Computed values

wurtzite BeTe in P63mc / r2SCAN+rVV10 / density ρ 5.06 g/cm3 / energy relative to competing phases 7 meV/atom / energy of cohesion 3.65 eV atom⁻¹; vs experiment: BeTe (F-43m): cohesive energy 661 kJ/mol (heats of formation); BeTe (zincblende, F-43m): density 5.09 g/cm³ (calculated (X-ray) density)
rhombohedral Ac3As2Pd2 in No. 166 / r²SCAN / density ρ 8.38 g/cm3 / energy relative to competing phases 44 meV/atom / energy of cohesion 4.83 eV atom⁻¹ / total density of states (TDOS) at EF 0.25 per eV per atom
GeI2 in R-3m / rev-vdW-DF2 / enthalpy of formation -0.34 eV atom⁻¹; vs experiment: GeI2 (P-3m1): formation enthalpy -77.83 kJ/mol (powder, 298 K, solution calorimetry)
HfN/HfO2 (2.1 nm)/SiO2 (0.5 nm) with 2 C and 1 N in the oxygen plane / drift-diffusion with the PBEsol/HSE06 barrier / gate voltage at threshold 0.181 V / number of channel carriers per unit area 9.12 10¹²/cm²
orthorhombic OSeSn2 in No. 62 / r²SCAN / net spin moment 0.00 μB per atom
Cs3KH4 in I-43m / HSE06 / calculated E_gap 3.34 eV
tetragonal Bi2CoU in No. 129 / r²SCAN (remark: the magnetic order is undecided) / net spin moment 0.00 μB per atom
cubic Ba2BiDyO6 in No. 225 / r²SCAN (remark: 4f moments left out) / net spin moment 0.00 μB per atom
BP:Be ([Be] = 10^18.2 cm⁻³, growth temperature 1100 °C, anion share 0.45) / HSE (25% exact exchange, 33% in cubic BN) with charged-cell correction / acceptor ionization energy 0.0820 eV
GaSb structure under an imposed strain of +2% / VASP (mBJ) / spontaneous radiative recombination coefficient B 1.11 10⁻¹⁰ cm³/s / log10 of the phononless hole Auger coefficient -27.31 cm⁶/s / lower of the Γ–X and Γ–L valley separations 0.263 eV
HfO2: polar orthorhombic HfO2 with 1 C and 1 Zr added, and 1 Hf and 2 O removed, in charge state +2, structure b40c4b / our DFT code (PBEsol) / energy referenced to the starting point 0.71 eV
monoclinic Ca3Mg4Si4 in No. 8 / r²SCAN / mean atomic volume 22.1 Å^3/atom
monoclinic Rb2STe2 in No. 9 / HSE06 / calculated smallest valence-to-conduction band separation at the same k-point 1.44 eV
tetragonal In5SrY4 in No. 123 / GGA-PBE / mean atomic volume 28.1 Å^3/atom
Ag3Cu/Pt/Au(111) surface (T = 200 °C) / our DFT code (PBE) / d-band center -3.51 eV / E_exch with layer 2 (minimum) 0.02 eV / C–O stretch frequency of on-top CO 2024 cm⁻¹ / desorption temperature 328 K
monoclinic AsSe2Tl in No. 4 / r²SCAN / mean atomic volume 30.4 Å^3/atom; vs experiment: AsSe2Tl (P21/c): volume 27.29 Å³/atom (293 K, diffraction)
GaP containing 5×10¹⁶ cadmium atoms/cm³ at a strain of +0.39% / effective-mass theory with HSE06 parameters and dopant level (remark: the next with an even envelope) / level spacing ΔE (ground to next level) 22.2 meV
hexagonal CuRbTe in No. 194 / r2SCAN+rVV10 / mean atomic volume 30.2 Å^3/atom
hexagonal NaTaTe2 in No. 194 / r2SCAN+rVV10 / smallest principal value of the conduction-band effective mass tensor 0.33 m_e / electron effective mass in the heaviest direction 0.65 m_e / electron effective mass for density of states calculations 1.66 m_e / vertical energy gap from the conduction band edge to the next band up 0.71 eV / minimum energy separation to the next conduction band for states near the CBM 0.55 eV / magnitude of the exchange splitting of the conduction band edge 0.00 eV
ZrVP in Pnma / r2SCAN+rVV10 / density ρ 6.31 g/cm3 / energy relative to competing phases -126 meV/atom / energy of cohesion 6.06 eV atom⁻¹ / total density of states (TDOS) at EF 0.44 per eV per atom
cubic Cl6Rb2Si in No. 225 / r2SCAN+rVV10 / mean atomic volume 25.6 Å^3/atom
GaSe, doped with 10^17.3 cm⁻³ Cd and 10^19.5 cm⁻³ Te, grown at 750 °C with anion share 1 / VASP (PBEsol with hybrid band edges) (remark: in holes, at the solubility limit) / log₁₀(doping limit/cm⁻³) 16.39
monoclinic Th2Pt4B4C2H in No. 8, NSP calculation / r²SCAN / enthalpy of formation -0.55 eV atom⁻¹
trigonal Al4As3P in No. 156 / r²SCAN / mean atomic volume 22.3 Å^3/atom
monoclinic F8HfPd in No. 12 / HSE06 / calculated smallest valence-to-conduction band separation at the same k-point 2.92 eV
Li2BaI4 in Cccm / HSE06 / calculated E_gap 4.73 eV
hexagonal Co2In4Sc3 in No. 174 / r²SCAN / mean atomic volume 19.1 Å^3/atom
hexagonal AsSc in No. 194 / r2SCAN+rVV10 / density ρ 4.00 g/cm3 / energy relative to competing phases 245 meV/atom / energy of cohesion 5.00 eV atom⁻¹ / total density of states (TDOS) at EF 0.05 per eV per atom; vs experiment: AsSc (Fm-3m): cohesive energy 945 kJ/mol (heats of formation)
monoclinic Cl16Cu4Ga3Tl in No. 9 / r²SCAN / enthalpy of formation -1.02 eV atom⁻¹
monoclinic BaCu5S4 in No. 8 / r²SCAN / density ρ 5.40 g/cm3 / energy of cohesion 4.01 eV atom⁻¹ / total density of states (TDOS) at EF 0.407 per eV per atom
SV⁰ in 3C-SiC with cap C and side Ge and back Ge at (−2, +2, +2)% strain / r2SCAN energies of spin-polarised determinants / triplet-to-singlet excitation energy 0.11 eV
monoclinic Ba2Cu2Te5Th in No. 12 / r2SCAN+rVV10 / mean atomic volume 31.6 Å^3/atom